Computed values

At the HSE06@PBE level, WN2 in Fd-3m shows a calculated minimum vertical band gap of 1.562 eV.
At the PBE+D2 level, B1 LiCl shows a mean electronic dielectric constant ε_∞ of 3.018, an orientationally averaged refractive index in the long-wavelength limit of 1.737 and a linear birefringence (e-ray index minus o-ray index) of 0.000. Experiment gives it an electronic permittivity of 2.7 (rocksalt, long-wavelength electronic) and a refractive index of 1.662 (at 589 nm, 298 K).
At the DFT-LDA level, YN in P4/nmm (remark: doubtful: it includes the strain energy of another functional's geometry) shows a formation energy per atom of -1.6 eV per atom. As measured, YN (fcc, Fm-3m) has a formation enthalpy of -71.5 kcal/mol (298 K).
According to GGA-PBEsol, LiSnSb in Cmc21 (on the lattice of LiZnSb) has a mean nearest-neighbor separation of 2.695 Å and a mean distance between the tin site and the 7 closest atoms of 2.830 Å.
At the GGA-PBE level, LuScTa2Se8 in Cm shows a calculated E_gap of 0.7 eV.
According to GFN1-xTB (tight binding), SnGe2 in C2/m, No. 12 has an atomic volume of 27 Å^3/atom.
According to r²SCAN, AlGaBAs3 in P3m1, No. 156 (+1.6% biaxial strain in the (0001) plane) (remark: without LO-TO splitting) has a highest-frequency Γ mode without LO–TO splitting of 630 1/cm.
At the MACE-MPA-0 (machine-learned potential) level, ordered Sr0.5Ca0.5O in Pnma, No. 62 shows a Debye temperature (elastic) of 411.7 K.
According to DFT-LDA, GaCBr in P-3m1 has an atomic volume of 16 Å^3/atom.
According to GGA-PBEsol, NiAs-type CrSb in P63/mmc (+3.6% biaxial strain in the (10-10) plane) has a magnetic moment of 1.4 μB/atom.
At the PBE+D3(BJ) level, ordered AlAs0.25Sb0.75 in P-43m, No. 215 shows a directionally averaged hole effective mass (harmonic mean) of 0.183 m_0, a Hill shear modulus of 30.72 GPa, a Young's modulus (Voigt–Reuss–Hill average) of 78.35 GPa, an elastic stiffness c11 of 86.30 GPa and an elastic stiffness c12 of 44.04 GPa.
At the GGA-PBE level, Co3SeSi2S in R3m, No. 160 shows a magnetic moment of 0.1 μB/atom.
At the PET-OMat-S (machine-learned potential) level, ordered Na0.5Li0.5SbSe2 in Cm, No. 8 shows an atomic volume of 26 Å^3/atom.
At the MACE-MPA-0 (machine-learned potential) level, tetragonal perovskite RuSrO3 in I4/mcm, No. 140 (-1.6% biaxial strain in the (100) plane) shows an atomic volume of 12 Å^3/atom. In the lab, unstrained RuSrO3 (Pnma) shows a volume of 12.08 Å³/atom (diffraction).
According to PET-OMat-S (machine-learned potential), α-AlF3 in R-3c (+3% biaxial strain in the (0001) plane, other dimensions held) (remark: doubtful) has a total energy per atom referenced to zero strain of 3.073 meV per atom and a half-trace of the in-plane stress tensor (compression negative) of 2.690 GPa.
At the GGA-PBE level, CoRu7 in Pmmm, No. 47 (+1.6% biaxial strain in the (001) plane) shows a lattice parameter a of 2.726 Å, a b of 3.828 Å, a c-axis length of 10.57 Å, a density of 11.54 g/cm³, a mean nearest-neighbor separation of 2.603 Å and a minimum first-shell distance around Co of 2.579 Å.
At the MACE-MPA-0 (machine-learned potential) level, LaKGeO4 in P4/nmm, No. 129 shows a B_0 of 99 GPa.
According to MACE-MPA-0 (machine-learned potential), Ag4BN2Cl in P4/mmm (remark: doubtful: the cell is unstable against strain in DFT) has an elastic stiffness c11 of 111.1 GPa, an elastic stiffness c12 of 64.52 GPa, an elastic stiffness c13 of 53.06 GPa, an elastic stiffness c33 of 116.4 GPa and an elastic stiffness c44 of -6.88 GPa.
According to r²SCAN, NaAg3Cl2Br2 in R-3m, No. 166 (at 1 GPa) has a calculated E_gap of 1.8 eV.
At the GGA-PBEsol level, AlLiF4 in Cmmm, No. 65 shows a static dielectric constant of 6.
According to EAM (force field), Pd3Co3Fe2 in P-4m2, No. 115 has a B_0 of 177 GPa.
According to GGA-PBE, Ti3Te4 in C2/m, No. 12 (+0.5% biaxial strain in the (001) plane) has an electronic DOS in a window of about ±0.2 eV centered on the Fermi energy of 0.955 states/eV per atom, a total energy per atom referenced to zero strain of 0.427 meV per atom and a half-trace of the in-plane stress tensor (compression negative) of 0.560 GPa.
According to PET-MAD-S 1.6 (machine-learned potential), γ-CuBr in F-43m, No. 216 (-0.8% uniaxial strain along [110]) (remark: without LO-TO splitting) has a highest-frequency Γ mode without LO–TO splitting of 138 1/cm. Experiment gives unstrained CuBr (F-43m) a highest zone-centre phonon of 138 cm⁻¹ (single crystal, 80 K, Raman).
According to GGA-PBE, ordered In0.5Ga0.5As0.5Sb0.5 in P3m1, No. 156 (-3.6% biaxial strain in the (0001) plane) has an electronic DOS in a window of about ±0.2 eV centered on the Fermi energy of 0.173 states/eV per atom, a Fermi-surface average of v_F of 3.600 10⁵ m/s, a total energy per atom referenced to zero strain of 23.90 meV per atom and a half-trace of the in-plane stress tensor (compression negative) of -3.562 GPa.
At the optB86b-vdW level, Nb2InC MAX phase in P63/mmc shows an electronic DOS in a window of about ±0.2 eV centered on the Fermi energy of 0.459 states/eV per atom.
At the GGA-PBE level, ordered InTe0.5S0.5 in R-3m, No. 166 (at 0.5 GPa) shows an electronic DOS in a window of about ±0.2 eV centered on the Fermi energy of 0.514 states/eV per atom and a Fermi-surface average of v_F of 6.983 10⁵ m/s.
According to vdW-DF, W2MoN3 in P-62c, No. 190 (+2% biaxial strain in the (11-20) plane, other dimensions held) has an electronic DOS in a window of about ±0.4 eV centered on the Fermi energy of 0.478 states/eV per atom.
According to HSE, ordered Hf0.5Ti0.5O2 in P-4m2, No. 115 has a calculated minimum vertical band gap of 3.984 eV.
At the GGA-PBE level, LaNd in R-3m, No. 166 (+0.75% biaxial strain in the (0001) plane) shows an electronic DOS in a window of about ±0.2 eV centered on the Fermi energy of 2.801 states/eV per atom, a Fermi-surface average of v_F of 1.952 10⁵ m/s, a spin polarization around the Fermi energy of 50.06 %, a largest atomic spin magnetic moment of 3.290 Bohr magnetons, a total energy per atom referenced to zero strain of 0.489 meV per atom and a half-trace of the in-plane stress tensor (compression negative) of 0.371 GPa.
At the GGA-PBEsol level, ordered Ta0.5Nb0.5As0.5P0.5 in Cm, No. 8 (+1.5% uniaxial strain along [010]) shows a lattice parameter a of 11.89 Å, a b of 3.413 Å, a c-axis length of 10.10 Å, a density of 9.619 g/cm³, a mean nearest-neighbor separation of 2.540 Å and a minimum first-shell distance around Ta of 2.499 Å.
At the PET-OMat-S (machine-learned potential) level, ordered NiGe0.5Si0.5 in Pmn2_1, No. 31 shows a lowest zone-center optical phonon frequency (negative if imaginary) of 122.1 1/cm.
According to DFT-LDA, ordered InAs0.75Sb0.25 in Cm, No. 8 (-1% biaxial strain in the (001) plane) has an atomic volume of 29 Å^3/atom.